Computed values

rhombohedral CoFe (space group R$\bar{3}$m, No. 166) / r2SCAN / net moment 2.30 μB per atom [experimental value: CoFe (Pm-3m): net moment 2.42 μB/atom (at room temperature, by vibrating sample magnetometry, on an annealed powder)]
hcp cobalt (space group P6$_3$/mmc, No. 194) / PBE+D2 / net moment 1.58 μB per atom [experimental value: saturation moment per atom 1.72 μB (bulk)]
perovskite calcium ruthenium trioxide, (100) surface plane, film thickness 8.3 Å / r2SCAN / net moment 0.40 μB per atom
B27 iron monoboride, (001) surface plane, film thickness 6.0 Å / LDA / net moment 0.93 μB per atom
ordered VTa$_{0.5}$Nb$_{0.5}$As$_2$Br$_2$, two-dimensional structure / optB86b-vdW / net moment 0.18 μB per atom
monoclinic Mn$_2$Fe$_2$Co (space group C2/m, No. 12) / PBEsol / net moment 1.60 μB per atom
nickel / WC / net moment 0.61 μB per atom [experimental value: saturation moment per atom 0.606 μB (at absolute zero)]
rhombohedral Zn$_2$Al$_3$CrS$_8$ (space group R$\bar{3}$m, No. 166) / r2SCAN+rVV10 / net moment 0.21 μB per atom
CdCrTe2 (space group R3m), (010) surface, 4.5 Å film / PBEsol / net moment 1.00 μB per atom
tetragonal Mn$_2$ZnAl (space group P4/mmm, No. 123) / LDA / net moment 1.23 μB per atom
NiFe (space group R-3m), (11-20) surface, 3.8 Å film / r2SCAN / net moment 1.91 μB per atom
monoclinic PdNi$_5$ (space group P2/m, No. 10) / r2SCAN / net moment 0.67 μB per atom